SnAs (tin monoarsenide) (I4mm), (100) face, film 7.9 angstroms in thickness / r2SCAN meta-GGA / surface energy per unit area 0.6 J/m2
Ga$_4$AlPSb$_4$(100) surface (Imm2), film 4.2 angstroms in thickness / rev-vdW-DF2 (remark: doubtful: it includes the strain energy of another functional's geometry) / surface energy per unit area 0.5 J/m2
VSnSSe3 (Pm), sheet, 1 layer / rVV10 / magnetic moment 0.1 μB per atom
β-mercuric sulfide (F-43m), zinc substituting for mercury, on 1 of 16 sublattice sites / HSE06 hybrid DFT / computed largest spacing between adjacent energy levels near the Fermi level 0.520 eV / computed E$_{LUMO}$ − E$_{HOMO}$ 0.520 eV; vs measured: HgS (F-43m): optical gap 0.54 eV (film, absorption edge from transmission and reflection)
Sc3PTe (P21/m), Se substituting for Te, 1 in 6 / GGA-PBEsol (remark: doubtful: it relaxed to a cell whose proportions differ from the given one's by over 8%) / N(E) within ~0.4 eV of E$_F$ 0.809 states/eV per atom
Na$_4$H$_4$Cl$_5$F$_3$ (Cm) / HSE06 hybrid DFT / mean nearest-neighbour distance of F 1.000 angstrom / mean nearest-neighbour distance of Cl 1.688 angstrom
ScHfTaO$_6$ (P4$_2$nm), neutral hafnium vacancy, periodic cell with 36 atoms / HSE06 hybrid DFT / computed largest spacing between adjacent energy levels near the Fermi level 2.751 eV / computed E$_{LUMO}$ − E$_{HOMO}$ 1.877 eV / net μ$_{spin}$ per cell 2 μ_B / max. atomic spin moment m$_s$ 1.111 μ_B
NiHfAs$_2$, (100) thin film, thickness ≈ 10 Å, indices referred to the ordered cell, Bi substituted for the outermost As / HSEsol / computed bandgap 0.0 eV
elpasolite Cs$_2$NaErCl$_6$, scandium substituting for erbium, on 1 of 4 sublattice sites / PBEsol+U / net μ$_{spin}$ per cell 9.032 μ_B / max. atomic spin moment m$_s$ 2.939 μ_B
RuTlF$_6$(11-20) surface (R-3m), film 7.7 angstroms in thickness / GGA-PBEsol / surface energy per unit area 0.1 J/m2
MgZn2SSe2 (I-4m2), (100) surface, 4.0 Å film / GGA-PBEsol / surface energy per unit area 0.4 J/m2
CaLa$_2$CoBi (P4/mmm), neutral lanthanum vacancy, periodic cell with 30 atoms / HSE06 hybrid DFT / N(E) within ~0.4 eV of E$_F$ 0.462 states/eV per atom
SrFeO$_2$Cl (C2/m) / GGA-PBEsol (remark: not the ground state) / bulk modulus 61 GPa
HfZrTa$_4$Mo$_2$C$_6$ (Pm) / N12 / N(E) within ~0.4 eV of E$_F$ 0.332 states/eV per atom
TiCoAl(001) surface (Cmcm), film 10.0 angstroms in thickness / HSE12 / work function 4.1 eV
K$_2$AuBr$_5$ (C2/m) / GGA-PBEsol / volume per atom 33 Å3/atom
NbV$_5$(10-10) surface (P-3m1), film 3.7 angstroms in thickness / r2SCAN meta-GGA / surface energy per unit area 2.8 J/m2
Mg$_4$PdAg$_2$ (R-3m), platinum substituting for silver, on 1 of 8 sublattice sites / r2SCAN meta-GGA / substitutional energy -1.7 eV
Sr$_2$SnO$_4$ (distrontium stannate) (P4$_2$/ncm), selenium substituting for oxygen (site 2 of 3), on 1 of 16 sublattice sites / mBEEF (remark: doubtful: it includes the strain energy of another functional's geometry) / substitutional energy 5.1 eV
Mg$_2$FeGa$_3$ (P6$_3$/mmc) / r2SCAN+rVV10 / N(E) within ~0.4 eV of E$_F$ 0.352 states/eV per atom / spin polarisation near the Fermi level -30.75 % / max. atomic spin moment m$_s$ 2.247 μ_B
AlBiSe (P2$_1$/m) / rVV10 / lowest Γ-point phonon frequency excluding acoustic modes (imaginary reported as negative) 44.93 1/cm
MgPb$_6$S$_7$ (P-1) / GGA-PBEsol / computed largest spacing between adjacent energy levels near the Fermi level 0.574 eV / computed E$_{LUMO}$ − E$_{HOMO}$ 0.574 eV
Fe5Al8 (I-43m), Ti substituting for Fe (12-fold site), 1 in 10 / DFT-LDA / substitutional energy 0.4 eV
IrPt$_2$Ni$_3$Al$_6$ (P4mm), neutral iridium-on-nickel antisite defect (next to 8 Al), periodic cell with 48 atoms / rev-vdW-DF2 / N(E) within ~0.4 eV of E$_F$ 0.372 states/eV per atom
BaIrO3 (C2/c), Ca substituting for Ba (10-fold site), 1 in 6 / SevenNet-l3i5 (machine-learned potential) / substitutional energy 0.1 eV
Pb4Hg4Se7S (P3m1) / GGA-PBEsol / hole effective mass (harmonic mean over directions) 0.623 m₀ / excess enthalpy over a mechanical mixture of P3m1 PbHgS$_2$ and P3m1 PbHgSe$_2$ 5.680 meV/atom
Ra2MgMoO6 (Fm-3m), neutral Mo interstitial, 30-atom cell, from the pure elements / HSE06 hybrid DFT (remark: doubtful: it includes the strain energy of another functional's geometry) / defect formation enthalpy ΔH$_f$ 7.4 eV
orthorhombic barium metagermanate / rigid-ion Morse (force field) / volume per atom 18 Å3/atom
FeIr$_2$Al$_4$ (P4/mmm) / DFT-LDA / N(E) within ~0.4 eV of E$_F$ 0.365 states/eV per atom
Cd$_3$Zn$_3$S$_5$Se (P1), neutral zinc vacancy (site 1 of 3), periodic cell with 24 atoms / r2SCAN meta-GGA / average outward displacement of the defect's nearest neighbors 0.062 angstrom / largest atomic shift in the host crystal 0.366 angstrom
Sc5AlN6 (P-3m1), Hf substituting for Sc (site 3 of 3), 1 in 20 / r2SCAN+D3(BJ) (remark: doubtful) / substitutional energy -0.3 eV
ordered Hg$_{0.75}$Zn$_{0.25}$Te (Pc) / r2SCAN meta-GGA / average bond length from Zn to its 4 closest atoms 2.678 angstrom